## Cr6PSb5 (R32)
SevenNet-l3i5 (machine-learned potential) results
Hill shear modulus: 33.80 GPa
isotropic Young's modulus in the Voigt–Reuss–Hill (VRH) scheme: 87.22 GPa
second-order elastic constant C11: 104.8 GPa
second-order elastic constant C12: 63.87 GPa
second-order elastic constant C13: 43.82 GPa
second-order elastic constant C33: 111.9 GPa

## ordered TaS0.25Se1.75 (P3m1)
r2SCAN results
remark: doubtful
DOS near E_F (about ±0.4 eV): 0.614 states/eV per atom

## Mo1 O5 Sn1 (P21/m), (001) plane strained biaxially by +1.6%, remaining dimensions unchanged
rev-vdW-DF2 results
strain energy E_s: 4.987 meV per atom
mean in-plane stress σ_∥ (positive = tensile): 4.258 GPa

## 27R-SiC (R3m), +2% biaxial strain in the (0001) plane
Tersoff (force field) results
cell volume per atom: 10.1 Å³/atom
experimental value: unstrained SiC (27-layer polytype, R3m): volume = 10.34 Å³/atom (diffraction)

## Ni1 Pt2 Re1 (P4/mmm)
PBEsol results
second-order elastic constant C33: 445.4 GPa
second-order elastic constant C44: 114.9 GPa
direction-averaged Drude plasma frequency: 6.145 eV
ab-plane unscreened plasma frequency: 6.115 eV
c-axis unscreened plasma energy: 6.205 eV
product of resistivity and electron mean free path, averaged over directions: 5.067 10⁻¹⁶ Ω m²

## Hf1 O4 Sn1 (Cmmm)
LDA results
lowest optical phonon frequency at Γ (imaginary shown as negative): 99.60 cm⁻¹

## Ga2 In1 N3 (P3m1)
LDA results
calculated minimum direct energy gap: 0.580 eV

## Cu1 S1 (P63mc)
PBE results
cell volume per atom: 17.9 Å³/atom
experimental value: Cu1 S1 (P63/mmc): volume = 17.01 Å³/atom (diffraction)

## O7 Sc1 Si2 Y1 (C2), fixed YLuSi2O7 cell
PBEsol results
calculated electronic band gap: 4.49 eV

## Mo1 Ru4 (P-6m2)
WC results
calculated electronic band gap: 0.00 eV

## ordered SnS1.75Se0.25 (R3m)
BLYP results
remark: doubtful
hole effective mass (harmonic mean over directions): 1.128 m_0

## ordered Cd0.5Zn0.5WO4 (P2), at 10 GPa
PBEsol results
largest Zn–ligand distance in the first coordination shell: 2.180 Å
change in cell volume: -5.904 %

## ordered NiGe0.25Si0.75 (Cmc21)
AM05 results
DOS near E_F (about ±0.4 eV): 0.271 states/eV per atom

## B1 PbTe
PBEsol results
compression modulus: 45 GPa
experimental value: bulk modulus = 41.3 GPa (cubic, from elastic constants)

## ordered Sn0.5GeSi1.5N4 (Pm), biaxially strained by -2.4% in the (001) plane
MACE-MPA-0 (machine-learned potential) results
cell volume per atom: 11.8 Å³/atom

## Co1 Ru3 Si4 (Pm), under uniaxial strain of -0.75% in the [100] direction
PBE results
largest Co–ligand distance in the first coordination shell: 2.428 Å
average strain perpendicular to the loading direction: 0.260 %

## Cd1 La2 Te4 (I-42d)
revPBE+D3(BJ) results
remark: doubtful: it includes the strain energy of another functional's geometry
ΔE_f: -1.18 eV atom⁻¹

## Ni1 Pt1 Rh6 (P-6m2), fixed Co6PtNi cell
PBEsol results
average nearest-neighbour interatomic distance: 2.483 Å
⟨d_NN⟩ (Rh site, 12-fold coordination): 2.504 Å

## Pd (Fm-3m)
EAM (force field) results
cell volume per atom: 14.7 Å³/atom
experimental value: volume = 14.71 Å³/atom (diffraction)

## La2Ti2O7 (Cmc21)
r2SCAN results
calculated minimum direct energy gap: 3.424 eV
experimental value: La2Ti2O7 (monoclinic perovskite, P21): band gap = 3.8 eV

## ordered AlSb0.75P0.25 (P-43m), P-42m ordering
SevenNet-0 (machine-learned potential) results
cell volume per atom: 27.4 Å³/atom

## pyrite PdSe2, under uniaxial strain of -3% in the [111] direction
PET-MAD-S 1.6 (machine-learned potential) results
strain energy E_s: 3.772 meV per atom
σ (uniaxial, tension positive): -1.946 GPa

## layered perovskite Sr2Nb2O7 (Cmc21), biaxially strained by -0.5% in the (100) plane
PET-OMAD-S (machine-learned potential) results
cell volume per atom: 13.6 Å³/atom
experimental value: unstrained Sr2Nb2O7 (Cmc21): volume = 13.58 Å³/atom (diffraction)

## trigonal Te
SevenNet-0 (machine-learned potential) results
remark: doubtful: it relaxed to a cell whose proportions differ from the given one's by over 8%
cell volume per atom: 33.1 Å³/atom
experimental value: volume = 33.77 Å³/atom (diffraction)